Formula & Space group & lab value & Theory & Remark & Result \\
\hline
alpha-Mn₂SiO₄ & - & ordered moment 5 μB (orthorhombic, for Mn, 4.2 K) & revTPSS & - & spin moment of Mn 4.14 μB \\
NaI & Fm-3m & volume 33.90 Å³/atom (diffraction) & AM05 & - & volume 35 Å³ per atom \\
paraelectric SbSI & - & volume 29.49 Å³/atom (diffraction) & revPBE & it relaxed far from the starting structure & volume 52 Å³ per atom \\
YAlO₃ & Pnma, #62 & - & r2SCANh & - & elastic constant C33 398 GPa; elastic constant C44 151 GPa; elastic constant C66 175 GPa \\